Simulation summary

Crystal & Space group & Case & observed & Functional & Remark & Result \\
\hline
rock-salt PbTe & Fm-3m & - & volume 33.36 Å³/atom (120 K, diffraction) & vdW-DF-cx & - & V/N 34 Å³ per atom \\
Ga$_{8}$SnGeO$_{16}$ & P$\bar{1}$, triclinic & -2% isotropic strain within the (010) plane & - & DFT-PBEsol & - & average electron effective mass 0.27 m₀ \\
RbCeOSe & Pmm2, orthorhombic & +2.4% isotropic strain within the (001) plane & - & DFT-PBEsol & - & V/N 31 Å³ per atom \\
KCaZrNbO6 & F-43m & - & - & DFT (r2SCAN) & doubtful: it includes the strain energy of another functional's geometry & E$_{f}$ -3.1 eV per atom \\
HfSi & Cmmm & on the lattice of TiSi & - & DFT-PBE & - & electronic density of states near the Fermi level (within about 0.2 eV) 0.317 states/eV per atom; average Fermi velocity 6.992 10⁵ m/s \\
ordered Hf$_{0.5}$Ti$_{0.5}$B & Pmc2$_{1}$, orthorhombic & - & - & rSCAN & - & electronic density of states near the Fermi level (within about 0.2 eV) 0.446 states/eV per atom \\
Sr2VNbO6 & P4/mmm & - & - & DFT-PBE & - & net spin moment 0.2 Bohr magnetons per atom \\
cubic CsHgCl3 & Pm-3m & +1.5% uniaxial strain along [110] & - & PBEsol+D3 & without LO-TO splitting & highest-frequency Γ mode without LO–TO splitting 243 cm⁻¹ \\